## MnPSe4 (space group P-1)
r2SCAN results
magnetic moment: 0.4 μB per atom

## CuCl3 (space group C2/m)
HSE06+D3(BJ) results
remark: not the ground state
magnetic moment: 0.5 μB per atom

## ScNbFe4 (space group F-43m)
HSE06 results
magnetic moment: 1.3 μB per atom
experiment: Sc0.5Nb0.5Fe2 (alloy, P63/mmc): saturation moment per atom = 0.1433 μB (4 K, magnetometry)

## FeGa (space group Pm-3m)
PBEsol results
magnetic moment: 0.3 μB per atom

## CoPt4Zn (space group P4/mmm)
HSE06 results
magnetic moment: 0.5 μB per atom

## BaIr (space group R-3m), at 8 GPa
r²SCAN+D3(BJ) results
remark: doubtful
magnetic moment: 0.0 μB per atom

## L21 Co2MnGa
N12 results
magnetic moment: 1.0 μB per atom
experiment: saturation moment per atom = 1.01 μB (cubic Heusler)

## Li3CeBi2 (space group P-3m1), +1.5% biaxial strain in the (10-10) plane, other dimensions held
PBEsol results
magnetic moment: 0.2 μB per atom

## SrMnF6 (space group R-3m)
LDA+U results
magnetic moment: 0.4 μB per atom

## Rb2VI3F (space group Immm), on the lattice of K2VI3F
r2SCAN results
magnetic moment: 0.4 μB per atom

## ReAgF6 (space group R-3)
r2SCAN results
magnetic moment: 0.2 μB per atom

## Fe2Co3Ni (space group P4mm)
GAM results
magnetic moment: 1.9 μB per atom

## CsFeF6 (space group R-3m)
PBEsol results
magnetic moment: 0.4 μB per atom

## La2Co2NiPtAs4 (space group C222)
r2SCAN results
magnetic moment: 0.3 μB per atom

## PbVO2H (space group P4/mmm), on the lattice of BaVO2H
WC results
magnetic moment: 0.4 μB per atom

## CrFeCoGaC (space group Pmmm)
PBEsol results
magnetic moment: 0.5 μB per atom

## Co2AgAl (space group P3m1), +2% uniaxial strain along [1-100]
r2SCAN results
magnetic moment: 0.9 μB per atom

## iron monoaluminide (FeAl) (space group Imma), +2% biaxial strain in the (001) plane
HSE06 results
remark: doubtful: it relaxed to a cell whose proportions differ from the given one's by over 8%
magnetic moment: 1.3 μB per atom

## TiAs (space group P-6m2), -3% biaxial strain in the (0001) plane
r2SCAN results
magnetic moment: 0.4 μB per atom

## Ba2CrNbSO5 (space group I4mm)
r2SCAN results
remark: not the ground state
magnetic moment: 0.3 μB per atom

## fluorite-type chromium dioxide
PBEsol+U+SOC results
magnetic moment: 0.7 μB per atom
experiment: CrO2 (rutile, P42/mnm): saturation moment per atom = 0.67 μB (0 K)

## BaCo2F6 (space group P-31m)
PBEsol+U results
magnetic moment: 0.7 μB per atom

## MnV2S6 (space group C2/m)
HSE06+D3(BJ) results
remark: doubtful
magnetic moment: 0.1 μB per atom

## Ir2CoNi (space group C2/m)
MS0 results
magnetic moment: 0.7 μB per atom